tetragonal Co12MoNb3 (P4/mmm, No. 123) was studied in SevenNet-0 (machine-learned potential), where its c44 equals 76.33 GPa.

Within PET-OMat-S (machine-learned potential), HfRu2N3 (P-3m1) (remark: without LO-TO splitting) is found to have a maximum zone-center phonon frequency (no LO-TO splitting) of 600 1/cm.

Within PBEsol, Cd2TiSnO6 (R3) (+2% biaxial strain in the (0001) plane) is found to have a CBM effective mass of 0.32 m0.

Zn3O4 (Fd-3m) (on the lattice of Mn3O4) was studied in PBEsol, where its average DOS within approximately ±0.4 eV of the Fermi level equals 0.806 states/eV per atom.

Within PBEsol, rhombohedral Al2NP (R3m, No. 160) (uniaxial ε_[1-100] = +2%, ε_⊥ = 0) is found to have a min. optical phonon freq. at Γ (imag. as negative) of 148.7 1/cm.

rhombohedral Pb3Si3N8 (R3, No. 146) was studied in vdW-DF-cx, where its hole effective mass m_h* harmonically averaged over directions equals 1.363 m0.

Within PBEsol, tetragonal ordered Sn0.5Ge0.5 (I-4m2, No. 119) is found to have an average DOS within approximately ±0.2 eV of the Fermi level of 0.420 states/eV per atom and a ⟨v_F⟩ of 12.91 10⁵ m/s.

AlB5As6 (P-6m2) was studied in LDA, where its E_f equals 0.64 eV/atom.

Within LDA, orthorhombic MoNb (Cmm2, No. 35) is found to have a volume per atom of 16.0 Å3/atom.

Within LAK, Ta3CN2 (P-3m1) is found to have an average DOS within approximately ±0.4 eV of the Fermi level of 0.342 states/eV per atom.

Within PBEsol, Cd3ZnS2Se2 (Pm) (+2.4% biaxial strain in the (001) plane, other dimensions held) is found to have a mean nearest-neighbour distance of 2.492 angstrom, a min. S–1NN distance of 2.377 angstrom and a distance from S to its farthest first-shell neighbor of 2.594 angstrom.

trigonal CSi3 (P3m1, No. 156) was studied in PBEsol, where its volume per atom equals 14.4 Å3/atom.

rhombohedral FeIrLi2O4 (R-3m, No. 166) (under an applied pressure of 6 GPa) was studied in PBEsol, where its average DOS within approximately ±0.2 eV of the Fermi level equals 0.630 states/eV per atom, its spin polarization near the Fermi level equals -16.43 % and its highest spin magnetic moment among all atomic sites equals 3.835 μ_B.

VSe2 (Imma) was studied in PBEsol, where its total magnetic moment per atom equals 0.33 Bohr magnetons per atom.

Within optB86b-vdW, orthorhombic Mn3W3B4 (Amm2, No. 38) (uniaxial ε_[001] = +3%, ε_⊥ = 0) is found to have a total magnetic moment per atom of 0.52 Bohr magnetons per atom.

Within PET-MAD-S 1.6 (machine-learned potential), tetragonal ordered Zr0.5Hf0.5O2 (P-4m2, No. 115) (remark: without LO-TO splitting) is found to have a maximum zone-center phonon frequency (no LO-TO splitting) of 667 1/cm.

rhombohedral zinc metasilicate (R32, No. 155) (uniaxial strain ∥ [0001]: +3.6%) was studied in PBE, where its energy difference ΔE with respect to the unstrained lattice equals 12.93 meV per atom and its uniaxial tensile stress (negative in compression) equals 12.84 GPa.

tetragonal thallium tetrafluoroaluminate (P4/mmm, No. 123) (uniaxial strain ∥ [001]: +3%) was studied in RPBE, where its energy difference ΔE with respect to the unstrained lattice equals 2.620 meV per atom and its uniaxial tensile stress (negative in compression) equals 1.773 GPa.

monoclinic Al2GaN2Sb (P21, No. 4) was studied in WC, where its CBM effective mass equals 0.26 m0.

NaFeSe2O8 (C2/m) was studied in PBE+U, where its E_f equals -1.43 eV/atom.

cubic AgLi3 (Fm-3m, No. 225) (+0.8% (001) biaxial strain) was studied in MACE-MPA-0 (machine-learned potential), where its energy difference ΔE with respect to the unstrained lattice equals 0.038 meV per atom and its half-trace of the in-plane stress tensor (compression negative) equals 0.050 GPa.

hexagonal lithium zinc antimonide (P63mc, No. 186) (under an applied pressure of 6 GPa) was studied in MACE-MPA-0 (machine-learned potential), where its volume per atom equals 18.7 Å3/atom.

orthorhombic Au2Ag (Immm, No. 71) (-3% (001) biaxial strain) was studied in PET-OMat-S (machine-learned potential), where its volume per atom equals 17.6 Å3/atom.

gold was studied in MACE-MPA-0 (machine-learned potential), where its volume per atom equals 18.1 Å3/atom. Measurements on it find a volume of 16.88 Å³/atom (293 K, diffraction).